{"formula": "defect chalcopyrite ZnAl2Te4", "case": "carriers: electrons", "xc": "HSE06 with spin-orbit coupling where it matters, at 300 K", "n-type DOS effective mass m_d* at the HSE06 level [m₀]": 0.66}
{"formula": "Ba5 In4 S7 Te4", "sg": "Imm2", "case": "(010) face", "xc": "r²SCAN+rVV10", "IP [eV]": 5.8}
{"formula": "O5 P1 Sb1", "sg": "C2/c", "xc": "HSE06", "theoretical VBM–CBM gap [eV]": 4.8}
{"formula": "C5 Hf1 Ta4", "sg": "I4/m", "xc": "r²SCAN", "formation energy from the elements [eV/atom]": -0.8}
{"formula": "BaZnO2", "sg": "Cmcm", "case": "(130) surface", "xc": "r²SCAN", "IP [eV]": 3.5}
{"formula": "S3 Sb16 Se21", "sg": "P-1", "xc": "r²SCAN+rVV10", "formation energy from the elements [eV/atom]": -0.3}
{"formula": "VCl3·6H2O", "sg": "R-3c", "xc": "r²SCAN+rVV10", "remark": "the magnetic order is undecided", "net magnetization [Bohr magnetons per atom]": 0.1}
{"formula": "chalcopyrite CuBS2", "xc": "r²SCAN", "lowest formation energy of an A_B + B_A antisite defect pair [eV]": 2.48}
{"formula": "Ge1 Ti1", "sg": "P2_13", "case": "(100) face", "xc": "r²SCAN", "electron work function [eV]": 4.5}
{"formula": "O1 Ti16", "sg": "P-3m1", "case": "no spin", "xc": "r²SCAN", "mean atomic volume [Å3/atom]": 16}
{"formula": "BaTa2O6", "sg": "Pbam", "case": "carriers: electrons", "xc": "HSE06 without spin-orbit coupling, at 300 K", "HSE06 electron DOS effective mass without SOC [m₀]": 2.10}
{"formula": "As1 Ga3 Se1 Te2", "sg": "Cm", "case": "point defect Fe_Ga", "xc": "the study of a defect (r²SCAN+rVV10, against HSE06's band edges)", "formation energy of the defect with the Fermi level at mid-gap, under growth conditions that favour it [eV]": 0.70}
{"formula": "Hf3 Mo1 O32 Sr24", "sg": "P4/mmm", "xc": "r²SCAN", "mass per unit volume [g/cc]": 5.20, "formation energy with respect to competing phases [meV/atom]": 35, "E_coh [eV/atom]": 5.73}
{"formula": "As2 Co2 Sr1", "sg": "I4/mmm", "xc": "r²SCAN", "modulus of elasticity in shear [GPa]": 42, "Young's modulus [GPa]": 105}
{"formula": "I2 La2 P1", "sg": "P-3m1", "xc": "vdW-DF3-opt2", "net magnetization [Bohr magnetons per atom]": 0.0}
{"formula": "FeAl6", "sg": "Cmcm", "case": "interstitial O", "xc": "revTPSS", "O binding energy (one added atom) [eV]": 3.97, "ΔV on adding one O atom [Å³]": 5.3, "total magnetic moment of the cell with one extra O atom relative to the pristine cell [Bohr magnetons]": 0.00}
{"formula": "SrO3", "sg": "Aea2", "xc": "r²SCAN", "modulus of elasticity in shear [GPa]": 20, "Young's modulus [GPa]": 54}
{"formula": "CaSnO3", "sg": "Pnma", "xc": "derived from HSE06, and from the study of doping limits (r²SCAN, against HSE06's band edges)", "energy span from the hole-doping limit to the electron-doping limit [eV]": 3.03}
{"formula": "Cu7 Ni1 O48 Y24", "sg": "P-1", "xc": "r²SCAN+U", "remark": "the magnetic order is undecided", "site magnetic moment (max.) [Bohr magnetons]": 0.95, "saturation magnetisation μ_0M_s [T]": 0.01, "FM stabilisation energy against the most favourable competing order [meV per magnetic atom]": 0.0}
{"formula": "Ga1 Te1", "sg": "I4/mcm", "xc": "r²SCAN+rVV10", "mean atomic volume [Å3/atom]": 28, "measured": "Ga1 Te1 (C2/m): volume = 29.94 Å³/atom (diffraction)"}
{"formula": "Al2 Te5", "sg": "C2/m", "case": "(20-1) face", "xc": "the study of adsorption in HSE06+D4 (starting from r²SCAN+rVV10's structures)", "energy of adsorption of CO from the D4-corrected HSE06 hybrid functional [eV]": -0.10}
{"formula": "Ag2HgGeTe3S", "sg": "Cm", "xc": "HSE06", "p-type Fermi surface complexity factor calculated with the HSE06 hybrid functional": 1.2, "smallest principal hole effective mass (HSE06) [m₀]": 0.16, "largest principal hole effective mass (HSE06) [m₀]": 1.00, "minimum vertical separation between the two highest valence bands near the VBM (HSE06) [eV]": 0.16, "assured valence-band Fermi surface complexity factor N_v*K* from HSE06": 1.2, "assured valence-band density of states effective mass at the HSE06 level [m₀]": 0.37}
{"formula": "Nb4 O15 Sr5", "sg": "P-3m1", "case": "(10-13) face", "xc": "r²SCAN+rVV10", "surface energy σ [J m-2]": 1.2}
{"formula": "Mn2FeGe", "sg": "F-43m", "case": "(110) surface", "xc": "r²SCAN", "remark": "on (110), N next to Mn, H to Fe and Mn", "energy of dissociatively adsorbed NH3 with adjacent fragments, using the r²SCAN functional [eV]": -1.43}